r²SCAN run on Zr2Cr3Si (space group Cmcm) finished: elastic modulus c11 = 236 GPa, elastic modulus c12 = 37.8 GPa, elastic modulus c13 = 56.1 GPa, elastic modulus c22 = 184 GPa, elastic modulus c23 = 57.6 GPa, elastic modulus c33 = 225 GPa
r²SCAN run on Ca4TiN4 (space group P-1) finished: elastic modulus c24 = 11.2 GPa, elastic modulus c25 = 15.9 GPa, elastic modulus c26 = 2.8 GPa, elastic modulus c34 = -18.0 GPa, elastic modulus c35 = 3.6 GPa, elastic modulus c36 = 7.5 GPa
r2SCAN+rVV10 run on Y4Sb3S (space group Cmmm) finished: elastic modulus c11 = 129 GPa, elastic modulus c12 = 20.3 GPa, elastic modulus c13 = 63.5 GPa, elastic modulus c22 = 172 GPa, elastic modulus c23 = 22.7 GPa, elastic modulus c33 = 126 GPa
r²SCAN run on Nd3Si2O8Cl (space group Pnma) finished: elastic modulus c11 = 241 GPa, elastic modulus c12 = 66.4 GPa, elastic modulus c13 = 89.4 GPa, elastic modulus c22 = 210 GPa, elastic modulus c23 = 49.0 GPa, elastic modulus c33 = 216 GPa
r²SCAN run on Sr2MnZn3Ge4 (space group P-4m2) finished: elastic modulus c11 = 112 GPa, elastic modulus c12 = 46.1 GPa, elastic modulus c13 = 36.2 GPa, elastic modulus c33 = 126 GPa, elastic modulus c44 = 49.8 GPa, elastic modulus c66 = 36.6 GPa
r²SCAN run on orthorhombic Gd2TiO5 finished: elastic modulus c11 = 207 GPa, elastic modulus c12 = 91.4 GPa, elastic modulus c13 = 79.2 GPa, elastic modulus c22 = 253 GPa, elastic modulus c23 = 103 GPa, elastic modulus c33 = 209 GPa
r²SCAN run on NbAgZn6 (space group P4/mmm) finished: elastic modulus c11 = 184 GPa, elastic modulus c12 = 63.9 GPa, elastic modulus c13 = 103 GPa, elastic modulus c33 = 136 GPa, elastic modulus c44 = 62.9 GPa, elastic modulus c66 = 43.3 GPa
r2SCAN+rVV10 run on Sn3AsSe6 (space group P2_1/m) finished: elastic modulus c44 = 18.4 GPa, elastic modulus c55 = 21.5 GPa, elastic modulus c66 = 20.9 GPa, elastic modulus c15 = 10.6 GPa, elastic modulus c25 = 12.0 GPa, elastic modulus c35 = 3.8 GPa
r²SCAN run on Ca3N2 (space group C2/m) finished: elastic modulus c44 = 19.2 GPa, elastic modulus c55 = 31.4 GPa, elastic modulus c66 = 63.8 GPa, elastic modulus c15 = 3.0 GPa, elastic modulus c25 = 8.2 GPa, elastic modulus c35 = -3.9 GPa
r2SCAN+rVV10 run on BaSrBi4 (space group Pm) finished: elastic modulus c46 = 1.5 GPa
r2SCAN+U run on YBi2NiO6 (space group R3) finished: elastic modulus c11 = 194 GPa, elastic modulus c12 = 130 GPa, elastic modulus c13 = 86.5 GPa, elastic modulus c33 = 141 GPa, elastic modulus c44 = 49.8 GPa, elastic modulus c14 = -3.6 GPa
r²SCAN run on HfRh6Ga (space group P4/mmm) finished: elastic modulus c11 = 394 GPa, elastic modulus c12 = 120 GPa, elastic modulus c13 = 199 GPa, elastic modulus c33 = 324 GPa, elastic modulus c44 = 148 GPa, elastic modulus c66 = 50.1 GPa
r2SCAN+U run on Na2CuFeF7 (space group Cc) finished: elastic modulus c11 = 122 GPa, elastic modulus c12 = 41.5 GPa, elastic modulus c13 = 45.8 GPa, elastic modulus c22 = 70.9 GPa, elastic modulus c23 = 34.3 GPa, elastic modulus c33 = 103 GPa
r²SCAN run on Rh2(SO4)3 (space group R-3) finished: elastic modulus c11 = 121 GPa, elastic modulus c12 = 39.4 GPa, elastic modulus c13 = 58.2 GPa, elastic modulus c33 = 115 GPa, elastic modulus c44 = 61.1 GPa, elastic modulus c14 = -10.4 GPa
r2SCAN+rVV10 run on Y4SnTeSe2 (space group P2/m) finished: elastic modulus c44 = 60.0 GPa, elastic modulus c55 = 60.3 GPa, elastic modulus c66 = 45.3 GPa, elastic modulus c15 = -23.3 GPa, elastic modulus c25 = 23.5 GPa, elastic modulus c35 = 2.6 GPa
r2SCAN+rVV10 run on Cs2Ti2S9 (space group R3) finished: elastic modulus c15 = -0.1 GPa
r2SCAN+rVV10 run on AgBiP2S6 (space group P-1) finished: elastic modulus c45 = -0.4 GPa, elastic modulus c46 = -2.2 GPa, elastic modulus c56 = -7.5 GPa
r²SCAN run on MgAg2Ga3 (space group Cmmm) (remark: elastically unstable) finished: elastic modulus c44 = 29.4 GPa, elastic modulus c55 = -12.7 GPa, elastic modulus c66 = 15.2 GPa
r²SCAN run on Nb4CoP (space group P4/mcc) finished: elastic modulus c11 = 347 GPa, elastic modulus c12 = 128 GPa, elastic modulus c13 = 134 GPa, elastic modulus c33 = 356 GPa, elastic modulus c44 = 107 GPa, elastic modulus c66 = 114 GPa
r²SCAN run on Hf3O3N2 (space group Cmc2_1) finished: elastic modulus c44 = 96.4 GPa, elastic modulus c55 = 95.8 GPa, elastic modulus c66 = 39.5 GPa
r²SCAN run on ordered Cd0.75Zn0.25S (space group P-43m) finished: elastic modulus c11 = 79.9 GPa, elastic modulus c12 = 56.7 GPa, elastic modulus c44 = 29.7 GPa
r²SCAN run on YRhIr2Ga4 (space group R-3m) finished: elastic modulus c11 = 276 GPa, elastic modulus c12 = 128 GPa, elastic modulus c13 = 88.1 GPa, elastic modulus c33 = 166 GPa, elastic modulus c44 = 68.5 GPa, elastic modulus c14 = -32.9 GPa
r²SCAN run on Li2O (space group Fm-3m) finished: elastic modulus c11 = 219 GPa, elastic modulus c12 = 21.3 GPa, elastic modulus c44 = 63.7 GPa [expt.: C11 202 GPa (300 K, inelastic neutron scattering), C12 21.5 GPa (300 K, inelastic neutron scattering), C44 59 GPa (300 K, inelastic neutron scattering)]
r²SCAN run on ordered PtGa0.75Al0.25 (space group R3) finished: elastic modulus c11 = 288 GPa, elastic modulus c12 = 153 GPa, elastic modulus c13 = 153 GPa, elastic modulus c33 = 283 GPa, elastic modulus c44 = 67.8 GPa, elastic modulus c14 = 0.8 GPa
r²SCAN run on CaMgSe2 (space group R-3m) finished: elastic modulus c11 = 106 GPa, elastic modulus c12 = 34.6 GPa, elastic modulus c13 = 34.0 GPa, elastic modulus c33 = 109 GPa, elastic modulus c44 = 39.1 GPa, elastic modulus c14 = 0.6 GPa
r2SCAN+rVV10 run on La2PdS3 (space group C2/c) (remark: elastically unstable) finished: elastic modulus c46 = -12.5 GPa
r²SCAN run on RbNd2CuS4 (space group Cmcm) finished: elastic modulus c44 = 23.9 GPa, elastic modulus c55 = 28.8 GPa, elastic modulus c66 = 39.6 GPa
r²SCAN run on LaIrPdGe2 (space group P4/nmm) finished: elastic modulus c11 = 199 GPa, elastic modulus c12 = 81.9 GPa, elastic modulus c13 = 125 GPa, elastic modulus c33 = 181 GPa, elastic modulus c44 = 49.5 GPa, elastic modulus c66 = 15.8 GPa
r²SCAN run on Er2Cr2C3 (space group C2/m) finished: elastic modulus c46 = 18.8 GPa
r²SCAN run on Sc3IrSi3 (space group Pnma) finished: elastic modulus c44 = 93.7 GPa, elastic modulus c55 = 96.6 GPa, elastic modulus c66 = 87.6 GPa
r2SCAN+rVV10 run on C8H2Ni2O6 (space group R3m) finished: elastic modulus c11 = 30.7 GPa, elastic modulus c12 = 25.4 GPa, elastic modulus c13 = 6.0 GPa, elastic modulus c33 = 37.6 GPa, elastic modulus c44 = 18.6 GPa, elastic modulus c14 = 5.0 GPa
r²SCAN run on Ni7Sn3 (space group C2/m) finished: elastic modulus c44 = 80.9 GPa, elastic modulus c55 = 44.1 GPa, elastic modulus c66 = 86.1 GPa, elastic modulus c15 = 3.6 GPa, elastic modulus c25 = 16.1 GPa, elastic modulus c35 = -19.2 GPa